DFT results

Mn₂Fe₃ [Fmmm], -1.2% [010] uniaxial strain; PBEsol; lattice parameter a 2.794 Å; b-axis length 3.873 Å; unit-cell edge length c 19.75 Å; D_calc 8.623 g/cc; mean nearest-neighbor separation 2.380 Å; smallest first-neighbour distance of manganese 2.369 Å
CSiO₄ [I4₁md], -2.4% [110] uniaxial strain; r²SCAN; electron band mass 0.49 m_0
ZrSiO₄ [R-3m], pressurized to 2 GPa; PBE; change in cell volume -2.104 %
ScTeCl, sheet, +1% uniaxial strain along a shortest lattice vector; r²SCAN (remark: doubtful); b-axis length 6.165 Å
ZnTlGaO4 [R3m], at 3 GPa; WC (remark: doubtful); directional harmonic mean hole mass ⟨1/mh*⟩⁻¹ 1.905 m_0
LiScF₄ [R-3m]; SevenNet-l3i5 (machine-learned potential); average volume per atom 11.4 Å3/atom
B20 MnSi [P2₁3]; PBE; electronic density of states near the Fermi level (within about 0.2 eV) 0.618 states/eV per atom; degree of spin polarisation around EF -47.75 %; maximum local spin moment 1.009 μB [lab value: ordered moment = 0.4 μB (B20, for Mn, approximate, low-temperature helical phase)]
ordered Na₀.₂₅Rb₀.₇₅H [Pmmm], +1% [010] uniaxial strain; CHGNet 0.3.0 (machine-learned potential); total energy per atom referenced to zero strain 0.197 meV atom⁻¹; longitudinal stress in uniaxial tension (+) or compression (−) 0.250 GPa
AgSbSe2 [R-3m]; PET-OMat-S (machine-learned potential); ΔEf -0.18 eV atom⁻¹ [lab value: AgSbSe2 (Fm-3m): formation enthalpy = -91 kJ/mol (298 K, EMF)]
Ge₃Si₁₁ [R3m]; GFN1-xTB (tight binding); elastic stiffness c13 44.85 GPa; elastic stiffness c33 153.7 GPa; elastic stiffness c44 38.97 GPa; Poisson's ratio (Voigt–Reuss–Hill average) 0.271; Vickers hardness (empirical model) 6.622 GPa; longitudinal acoustic velocity (polycrystalline average) 7.077 km/s
In₃Ga₂AsSb₄ [R3m]; PBE; ΔEf -0.15 eV atom⁻¹
MnCo₃PbGa₃ [R3]; PBE; magnetic moment 0.65 μ_B/atom
TiC [P6₃/mmc]; revPBE; electronic density of states near the Fermi level (within about 0.2 eV) 0.129 states/eV per atom
Fe₂Ni [Cmme]; PBEsol; magnetic moment 1.77 μ_B/atom
Ti₂HfMoC₄ [C2/m], -1.2% [010] uniaxial strain; LDA; electronic density of states near the Fermi level (within about 0.2 eV) 0.341 states/eV per atom; total energy per atom referenced to zero strain 2.349 meV atom⁻¹; longitudinal stress in uniaxial tension (+) or compression (−) -5.980 GPa
trigonal Se [P3221], +2% biaxial strain in the (0001) plane; PBE+D3(BJ); average volume per atom 25.2 Å3/atom [lab value: unstrained Se (P3121): volume = 26.10 Å³/atom (diffraction)]
Re2SSe3 [P3m1]; PBE (remark: doubtful: it includes the strain energy of another functional's geometry); ΔEf -0.11 eV atom⁻¹
Au₃Pd [Pmmn], fixed Au₃In cell; r²SCAN; electronic density of states near the Fermi level (within about 0.2 eV) 0.314 states/eV per atom
spinel Y₂CdS₄ [Fd-3m], -0.5% (001) biaxial strain; r²SCAN; total (electronic + ionic) dielectric constant 12.9
B₂NP [P-6m2]; GFN1-xTB (tight binding) (remark: doubtful: it relaxed to a cell whose proportions differ from the given one's by over 8%); elastic stiffness c44 4.24 GPa; Poisson's ratio (Voigt–Reuss–Hill average) 0.419
Sn₇S₂Se₅ [R-3m]; PBEsol; ΔEf -0.50 eV atom⁻¹
fcc Li; PET-OMAD-S (machine-learned potential); bulk modulus 13 GPa [lab value: Li (Im-3m): bulk modulus = 11.6 GPa (isothermal)]
PbMg2SeTe2 [Imm2]; PET-OMAD-S (machine-learned potential); lowest zone-center optical phonon frequency (negative if imaginary) 29.83 cm^-1
Sr₂TiSnO₆ [C2/m]; r2SCAN+rVV10; calculated minimum vertical band gap 3.242 eV
ScTaIn₂As₂ [F222], +2.25% (001) biaxial strain, out-of-plane dimension fixed; SevenNet-l3i5 (machine-learned potential); total energy per atom referenced to zero strain 13.28 meV atom⁻¹; mean biaxial stress (tension positive) 4.593 GPa
BiSbO₄ [I4₁/a], pressurized to 7.5 GPa; PBE; electron band mass 0.78 m_0
TaMoSe₄ [P-6m2]; PBE+D3(BJ); ΔEf -0.73 eV atom⁻¹
Pt₃Ge [Pm-3m], fixed Pt₃Sn cell; AM05; electronic density of states near the Fermi level (within about 0.2 eV) 0.418 states/eV per atom; ⟨vF⟩ 2.916 10⁵ m/s
Ge2SiN4 [Cc], -1% biaxial strain in the (001) plane; PBEsol; lattice parameter a 6.687 Å; b-axis length 9.392 Å; unit-cell edge length c 5.816 Å; D_calc 5.091 g/cc; mean nearest-neighbor separation 1.782 Å; smallest first-neighbour distance of silicon 1.740 Å
ZnHfP₂ [R3m]; PBEsol; average volume per atom 22.0 Å3/atom
Hf₂WTiO₈ [C2/m], -0.8% (010) biaxial strain; PBEsol (remark: doubtful); electronic density of states near the Fermi level (within about 0.4 eV) 0.536 states/eV per atom
epsilon-ZrH₂ [I4/mmm]; LDA; average volume per atom 8.7 Å3/atom [lab value: volume = 9.09 Å³/atom (diffraction)]